Simulation summary

Zr6Ga2CN [C2/m], superlattice with a 1 + 1 repeat; DFT (PBEsol); heat of formation: -0.97 eV per atom
TiCuAu [P6/mmm], superlattice with a 1 + 1 repeat; EAM (force field); bulk modulus K: 117 GPa
cobalt monoboride [Pnma]; PET-OMat-S (machine-learned potential); cell volume per atom: 7.8 Å3/atom; vs experiment: volume = 7.86 Å³/atom (diffraction)
CdSe [P63/mmc]; DFT (PBEsol); lattice parameter along the a axis: 3.996 Å; c lattice constant: 6.583 Å; mass density: 6.982 g/cm³; mean nearest-neighbor separation: 2.834 Å; mean separation ⟨d⟩ between cadmium and its 6 closest neighbors: 2.834 Å; vs experiment: CdSe (P63mc): density = 5.66 g/cm³
fluorite-type PtIn2; RPA@r2SCAN; heat of formation: -0.54 eV per atom
ordered Zr0.5Ti0.5Te [P-6m2], superlattice with a 1 + 1 repeat; PET-MAD-S 1.6 (machine-learned potential); elastic tensor component C44: 84.71 GPa; Hill-averaged Poisson ratio: 0.244; longitudinal wave velocity of the polycrystalline aggregate: 4.843 km/s; polycrystalline shear wave velocity: 2.820 km/s; Θ_D (elastic): 328.1 K
LaAg2AlIn [P4/mmm], superlattice with a 2 + 2 repeat; PET-OMat-S (machine-learned potential); cell volume per atom: 23.5 Å3/atom
PtGe2 [Pnnm]; r2SCAN+rVV10; cell volume per atom: 17.5 Å3/atom; vs experiment: volume = 17.39 Å³/atom (diffraction)